DFT-r2SCAN predicts that a (010)-oriented TiNbO4 surface in Pnc2, no. 30 (9.3-Å-thick slab) (remark: doubtful: it includes the strain energy of another functional's geometry) has a surface energy per unit area of 1.50 J m⁻².

EAM (force field) gives a (311)-oriented Cu surface in Fm-3m, no. 225 (9.7-Å-thick slab) a surface energy per unit area of 1.41 J m⁻². When Cu (Fm-3m) is measured, the mean surface energy is 1.73 J/m² (at high temperature, in vacuum or inert gas, zero creep).

vdW-DF-cx predicts that the (110) surface of ThSiO4 in I41/amd (12.6 Å film) (remark: doubtful: it includes the strain energy of another functional's geometry) has a surface energy per unit area of 1.34 J m⁻².

DFT-PBEsol predicts that a (110)-oriented CsCl-type RuTi surface (8.7-Å-thick slab) (remark: doubtful: it includes the strain energy of another functional's geometry) has a surface energy per unit area of 2.82 J m⁻².

DFT-PBEsol gives a (11-20)-oriented TlNaF2 surface in R-3m, no. 166 (7.0-Å-thick slab) a surface energy per unit area of 0.28 J m⁻².

PET-OMat-S (machine-learned potential) predicts that a (100)-oriented LiBeAs surface in P4/nmm, no. 129 (7.5-Å-thick slab) has a surface energy per unit area of 0.59 J m⁻².

DFT-PBE gives a (111)-oriented AuCu3-type YIn3 surface (8.1-Å-thick slab) a surface energy per unit area of 0.70 J m⁻².

WC predicts that a (11-20)-oriented CdSnP2 surface in P3m1, no. 156 (4.1-Å-thick slab) (remark: doubtful: it includes the strain energy of another functional's geometry) has a surface energy per unit area of 0.45 J m⁻².

DFT-PBEsol gives the (110) surface of CuZnO2 in Pmma (7.9 Å film) a surface energy per unit area of 0.86 J m⁻².

DFT-r2SCAN predicts that a (100)-oriented LaNiZnSi surface in Cmmm, no. 65 (4.2-Å-thick slab) (remark: doubtful: it includes the strain energy of another functional's geometry) has a surface energy per unit area of 1.19 J m⁻².

DFT-PBEsol predicts that a (11-20)-oriented A-type La2O3 surface (5.9-Å-thick slab) has a surface energy per unit area of 1.15 J m⁻².

DFT-PBEsol gives the (100) surface of AuCuAl2 in P21/m (12.4 Å film) a surface energy per unit area of 1.33 J m⁻².

MACE-MPA-0 (machine-learned potential) gives a (001)-oriented monoclinic HfO2 surface in P21/c, no. 14 (7.8-Å-thick slab) a surface energy per unit area of 1.11 J m⁻².

DFT-PBE predicts that a (010)-oriented ordered Hf0.5Zr0.5Si surface in P21/m, no. 11 (7.6-Å-thick slab) has a surface energy per unit area of 1.82 J m⁻².

DFT-r2SCAN predicts that a (010)-oriented Ti2N2O surface in Cc, no. 9 (7.7-Å-thick slab) has a surface energy per unit area of 1.39 J m⁻².

DFT (LDA) predicts that a (100)-oriented WTiO4 surface in I-4m2, no. 119 (7.7-Å-thick slab) has a surface energy per unit area of 1.30 J m⁻².

RPBE predicts that the (001) surface of Mo in Im-3m (7.8 Å film) (remark: doubtful: it includes the strain energy of another functional's geometry) has a surface energy per unit area of 3.20 J m⁻². In the lab, Mo (Im-3m) shows a mean surface energy of 3 J/m².

PET-OMat-S (machine-learned potential) gives the (010) surface of FeB-type HfSi in Pnma (7.5 Å film) a surface energy per unit area of 1.83 J m⁻².

DFT-PBEsol predicts that a (010)-oriented ordered Ge0.5Si0.5O2 surface in P21/c, no. 14 (4.3-Å-thick slab) has a surface energy per unit area of 1.12 J m⁻².

PET-OMAD-S (machine-learned potential) predicts that a (110)-oriented CsLiCrO4 surface in F-43m, no. 216 (8.7-Å-thick slab) has a surface energy per unit area of 0.32 J m⁻².

DFT-PBEsol gives the (11-20) surface of MgBe2As2 in P-3m1 (11.3 Å film) a surface energy per unit area of 0.81 J m⁻².

DFT-PBEsol predicts that a (11-20)-oriented ordered Mg0.5Zn0.5Se surface in P3m1, no. 156 (6.1-Å-thick slab) has a surface energy per unit area of 0.43 J m⁻².

PET-OMat-S (machine-learned potential) gives a (010)-oriented InAl4P3As2 surface in Cm, no. 8 (8.0-Å-thick slab) a surface energy per unit area of 0.71 J m⁻².

PET-MAD-S 1.6 (machine-learned potential) gives a (0001)-oriented Pt2Si3 surface in P63/mmc, no. 194 (6.1-Å-thick slab) a surface energy per unit area of 1.24 J m⁻².